DFT results

Within DFT (r2SCAN), a (11-20) slab of FeCN2 (P63/mmc) (7.6 Å film) (remark: not the ground state; doubtful: the run may have ended in a false, metastable or unconverged electronic or spin state) is found to have a density of electronic states g(E) within roughly 0.2 eV on either side of the Fermi level of 0.197 states/eV per atom and a spin polarization ratio near the Fermi energy of -100 %.
TiAuAl (I4mm) was studied in SCAN, where its density of electronic states g(E) within roughly 0.4 eV on either side of the Fermi level equals 0.561 states/eV per atom.
A (10-10) slab of Fe2Co2PtNi (P-3m1) (14.0 Å film) was studied in hybrid DFT (HSE06), where its density of electronic states g(E) within roughly 0.2 eV on either side of the Fermi level equals 0.179 states/eV per atom, its spin polarization ratio near the Fermi energy equals 28.19 % and its largest single-site spin moment (m_max) equals 3.406 μ_B.
A (11-20) slab of InGaNAs (R3m) (3.7 Å film) was studied in hybrid DFT (HSE06), where its E_vac − E_VBM equals 5.7 eV.
Li2SiO3 (Cmc21) was studied in DFT (LDA), where its theoretical largest energy gap near the Fermi level equals 5.161 eV and its theoretical energy of the lowest unoccupied state relative to the highest occupied state equals 5.161 eV.
Within r²SCAN+SOC, a (11-20) slab of Ti2VMoC4 (R3m) (4.5 Å film) is found to have a density of electronic states g(E) within roughly 0.2 eV on either side of the Fermi level of 0.447 states/eV per atom.
Zn4Sn2SiGeN8 (Pm) was studied in DFT (r2SCAN), where its volume equals 12 A^3/atom.
A (100) slab of LiCdPSe4 (I-4) (15.4 Å film) was studied in DFT (r2SCAN), where its EA equals 3.9 eV.
Within DFT (LDA), bismuth on the tellurium site (BiTe) in AgHg2InTe4 (I-42m) (1 in 16) (remark: doubtful) is found to have a total magnetization of the cell of 0.000 μ_B and a largest single-site spin moment (m_max) of 0.000 μ_B.
Within DFT (r2SCAN), a neutral germanium antisite on the ruthenium site (GeRu) in CeRu2Ge2 (I4/mmm) (25-atom cell) is found to have a density of electronic states g(E) within roughly 0.4 eV on either side of the Fermi level of 0.800 states/eV per atom, a spin polarization ratio near the Fermi energy of 29.67 %, a total magnetization of the cell of 5.043 μ_B and a largest single-site spin moment (m_max) of 0.879 μ_B.
A (100) slab of V3C (Pmmn) (6.2 Å film) was studied in DFT (r2SCAN) (remark: doubtful: the run may have ended in a false, metastable or unconverged electronic or spin state), where its density of electronic states g(E) within roughly 0.2 eV on either side of the Fermi level equals 0.832 states/eV per atom, its spin polarization ratio near the Fermi energy equals -13.37 % and its largest single-site spin moment (m_max) equals 1.121 μ_B.
Sn substituting for In in Zr3InC (Cmcm) (1 in 6) was studied in WC, where its density of electronic states g(E) within roughly 0.4 eV on either side of the Fermi level equals 0.673 states/eV per atom.
Within hybrid DFT (HSE06), sodium on the silicon site (NaSi) in Zn2SiO4 (I-42d) (1 in 6) (remark: doubtful: it includes the strain energy of another functional's geometry) is found to have a substitution energy E_sub of 11.9 eV.
Ag substituting for As in Cu3AsS4 (I-42m) (1 in 4) was studied in DFT (r2SCAN), where its density of electronic states g(E) within roughly 0.4 eV on either side of the Fermi level equals 0.422 states/eV per atom.
A neutral Mg-on-Ti antisite in Mg2TiO4 (Pbam) (28-atom cell) was studied in optPBE-vdW (remark: doubtful: the moment doesn't fit the electron count, so bands are partly filled on this k-mesh), where its total magnetization of the cell equals 1.557 μ_B and its largest single-site spin moment (m_max) equals 0.175 μ_B.
The (100) surface of Ti5AlPb2 (I4/mcm) (10.6 Å film) was studied in DFT-PBEsol, where its surface energy per unit area equals 1.6 J m⁻².
Arsenic on the tellurium site (AsTe) (site 1 of 4) in TiMoTe4 (P-3m1) (1 in 24) was studied in SCAN, where its density of electronic states g(E) within roughly 0.4 eV on either side of the Fermi level equals 0.332 states/eV per atom.
A neutral missing sodium atom (VNa) (site 1 of 2) in Na3GaF6 (R-3) (30-atom cell) was studied in hybrid DFT (HSE06), where its theoretical largest energy gap near the Fermi level equals 8.217 eV, its theoretical energy of the lowest unoccupied state relative to the highest occupied state equals 0.000 eV, its total magnetization of the cell equals 1 μ_B and its largest single-site spin moment (m_max) equals 0.128 μ_B.
Within HSEsol, SrRhIrGe2 (I-4m2) is found to have a density of electronic states g(E) within roughly 0.4 eV on either side of the Fermi level of 0.224 states/eV per atom.
Within BEEF-vdW, a 2D sheet of WMo3ReS10 (Cm) (1 layer) is found to have an electron work function of 4.4 eV.
Within r²SCAN+rVV10, chlorine on the sulfur site (ClS) in SrS2 (C2/c) (1 in 16) (remark: doubtful) is found to have a total magnetization of the cell of 0.333 μ_B and a largest single-site spin moment (m_max) of 0.116 μ_B.
Hf2CSe (R3m) was studied in DFT (r2SCAN), where its density of electronic states g(E) within roughly 0.2 eV on either side of the Fermi level equals 0.121 states/eV per atom.
Pb2CdS3 (Imm2) was studied in DFT (r2SCAN), where its unit-cell parameter a equals 4.186 Å, its unit-cell edge length b equals 17.16 Å, its length of lattice vector c equals 4.266 Å, its mass per unit volume equals 6.753 g/cm3, its mean nearest-neighbour (NN) spacing equals 2.665 Å and its minimum interatomic distance equals 2.602 Å.
A (11-20) slab of BaLa2Pt (R-3m) (10.6 Å film) was studied in PET-MAD-S 1.6 (machine-learned potential), where its surface energy per unit area equals 0.7 J m⁻².
Within r²SCAN+rVV10, a neutral F interstitial in LiTl2FeF6 (Fm-3m) (30-atom cell) is found to have a total magnetization of the cell of 16 μ_B and a largest single-site spin moment (m_max) of 4.145 μ_B.
Cadmium on the nickel site (CdNi) in BiNiF6 (R-3) (1 in 4) was studied in DFT (r2SCAN), where its unit-cell parameter a equals 5.146 Å, its length of lattice vector c equals 15.05 Å, its average bond length at the dopant site (6 nearest neighbors) equals 2.205 Å and its per-atom volume change ΔV/V_0 equals -0.697 %.
When bulk WP2 (Cmc21) is measured, the band gap is 0 eV (a metal, no gap). Within DFT-PBEsol, a (100) slab of WP2 (C2/m) (11.1 Å film) is found to have a theoretical E_gap of 0.0 eV.
Within PET-OMAD-S (machine-learned potential), Mg3Pb4Se7 (C2/m) (remark: without LO-TO splitting) is found to have a highest-frequency Γ mode without LO–TO splitting of 252 cm^-1.
Within r²SCAN+SOC, lithium on the aluminum site (LiAl) in Ti2AlN (P63/mmc) (1 in 8) is found to have a substitution energy E_sub of 1.7 eV.
Within DFT (r2SCAN), the (11-20) surface of Ru3Co2Ni (P3m1) (6.6 Å film) is found to have a density of electronic states g(E) within roughly 0.2 eV on either side of the Fermi level of 0.994 states/eV per atom, a spin polarization ratio near the Fermi energy of -21.64 % and a largest single-site spin moment (m_max) of 2.153 μ_B.
A (110) slab of MgIr2In (Fm-3m) (8.9 Å film) was studied in DFT-PBEsol, where its surface energy per unit area equals 1.8 J m⁻².
Within PBEsol+SOC, cerium on the strontium site (Ce(Sr)) (6-fold site) in palmierite-type Sr3V2O8 (1 in 6) is found to have a total magnetization of the cell of 1.95 μ_B, a largest single-site spin moment (m_max) of 0.986 μ_B and a highest atom-resolved orbital moment m_L in absolute value of 0.980 μ_B.